First-principles data

compound & space group & system & theory & remark & highest zone-center phonon [cm⁻¹] & experimental value \\
\hline
CsMg$_4$P$_2$As & P4/mmm, #123 & - & PBEsol+D3(BJ) & without LO-TO splitting & 362 & - \\
TiCuAl$_2$ & Imm2, #44 & in the unit cell of CoCuAl$_2$ & hybrid DFT (HSE06) & without LO-TO splitting & 517 & - \\
silver metaborate & I$\bar{4}$2d, #122 & - & PET-MAD-S 1.6 (machine-learned potential) & without LO-TO splitting & 981 & - \\
ordered BaZr$_{0.5}$Ti$_{0.5}$O$_3$ & Fm$\bar{3}$m, #225 & - & DFT (PBEsol) & without LO-TO splitting & 779 & - \\
VAu$_2$ & Immm, #71 & - & DFT (PBEsol) & not the ground state; without LO-TO splitting & 203 & - \\
CsAgCdO$_2$ & C2/m, #12 & - & CAM-B3LYP & without LO-TO splitting & 539 & - \\
stannite CuZn2InS4 & I-42m & +0.8% uniaxial strain along [110] & DFT (r2SCAN) & without LO-TO splitting & 335 & - \\
Ba$_2$Sb & Fm$\bar{3}$m, #225 & - & hybrid DFT (HSE06) & without LO-TO splitting & 106 & - \\
ordered Cd$_{0.8}$Hg$_{0.2}$Se$_{0.2}$Te$_{0.8}$ & R3m, #160 & - & Stillinger-Weber (force field) & without LO-TO splitting & 234 & - \\
CaCdYZn & P4mm & - & PET-OMat-S (machine-learned potential) & without LO-TO splitting & 165 & - \\
WPtGe & P4/nmm, #129 & - & PET-OMat-S (machine-learned potential) & without LO-TO splitting & 191 & - \\
MgLi$_2$SiTe$_4$ & I$\bar{4}$2m, #121 & under uniaxial strain of -1% in the [100] direction & DFT (PBEsol) & without LO-TO splitting & 382 & - \\
cesium bromide & P6$_3$/mmc, #194 & initialized in the P63/mmc phase & DFT (r2SCAN) & without LO-TO splitting & 92 & CsBr (Pm-3m): highest zone-centre phonon 76.39 cm⁻¹ (measured phonon dispersion) \\
La3AsS2 & Immm & - & HSEsol & without LO-TO splitting & 252 & - \\
Sr$_2$HfO$_4$ & Pbam, #55 & under biaxial strain of +1.5% in the (001) plane & hybrid DFT (HSE06) & without LO-TO splitting & 632 & - \\
gallium arsenate & Cmmm, #65 & - & DFT (r2SCAN) & without LO-TO splitting & 838 & - \\
Zr2TiN3 & Immm & - & MACE-MPA-0 (machine-learned potential) & without LO-TO splitting & 504 & - \\
TiFe & Cmmm, #65 & - & MACE-MPA-0 (machine-learned potential) & without LO-TO splitting & 279 & - \\
rubidium hydrosulfide & Cmcm, #63 & under biaxial strain of -1% in the (001) plane & r2SCAN+D3(BJ) & without LO-TO splitting & 2633 & - \\
SnZnSe$_2$ & R3m, #160 & at 4 gigapascals & vdW-DF2 & without LO-TO splitting & 225 & - \\
Ca2AuGa3 & Cm & - & PET-OMat-S (machine-learned potential) & without LO-TO splitting & 203 & - \\
AgHg$_2$GaSe$_4$ & I$\bar{4}$2m, #121 & - & PET-OMAD-S (machine-learned potential) & without LO-TO splitting & 228 & - \\
orthorhombic Ru$_{2}$WNbTa$_{2}$ & Cmmm, no. 65 & under 15 GPa pressure & DFT (r2SCAN) & without LO-TO splitting & 265 & - \\
CsRbLiInH$_6$ & P3m1, #156 & - & PET-OMat-S (machine-learned potential) & without LO-TO splitting & 1294 & - \\